First-principles data

1. Sr₂ScAuO₆ (space group Fm3̄m), pressurized to 6 GPa: PBEsol0 calculated band gap Eg 4.11 eV
2. CoPt2Al5 (space group I4/mmm): DFT-PBEsol cell volume per atom 14.0 Å3/atom
3. UFe₄Si₄ (space group I4/m), (001)-plane biaxial strain: +2.4%: DFT-PBEsol (remark: not the ground state; doubtful) smallest first-neighbour distance of uranium 3.112 angstrom, (001) out-of-plane strain -1.869 %
4. SnS (tin monosulfide) (space group P2₁/m), (010)-plane biaxial strain: +1.5%: DFT-HSE06 cell volume per atom 25.4 Å3/atom [expt.: unstrained SnS (Pnma): volume = 24.54 Å³/atom (diffraction)]
5. AlMo (space group C2/m): DFT-HSE06 ΘD (elastic) 480.8 K
6. C40 TiSi2 (space group P6222), -1% biaxial strain in the (10-10) plane: DFT-HSE06 cell volume per atom 13.7 Å3/atom [expt.: unstrained TiSi2 (Fddd): volume = 14.14 Å³/atom (diffraction)]
7. AuHgS (space group Cmcm): DFT-PBEsol cell volume per atom 24.3 Å3/atom
8. ZrSeTe (space group C2/m), uniaxially strained by +1.6% along [010]: rev-vdW-DF2 calculated band gap Eg 0.00 eV
9. Cd₂Mg₂SeTe₃ (space group P3m1): SCAN+rVV10 E_form -0.78 eV/atom
10. CrPt₅P (space group P4/mmm): OFR2 (remark: doubtful: it includes the strain energy of another functional's geometry) E_form -0.34 eV/atom
11. Mo4CoGaS8 (space group F-43m): MACE-MPA-0 (machine-learned potential) cell volume per atom 17.1 Å3/atom
12. FeCo₂B (space group Pnma), (010)-plane biaxial strain: +1.2%: DFT-r2SCAN net magnetization 1.40 μ_B/atom
13. Rh4Sb4SeS3 (space group R3), +3% biaxial strain in the (0001) plane: SevenNet-l3i5 (machine-learned potential) cell volume per atom 19.7 Å3/atom
14. Sn2SSe (space group P4/mmm): HSEsol calculated band gap Eg 0.00 eV
15. Fe2Si (space group P-3m1): DFT-HSE06 calculated band gap Eg 0.00 eV
16. ordered EuS₀.₅Te₀.₅ (space group P4/mmm): DFT-PBEsol (remark: doubtful: the average over energy may be far from the value at the Fermi level itself, and can even change the other way) density of states N(E) averaged over approximately EF ± 0.2 eV 2.107 states/eV per atom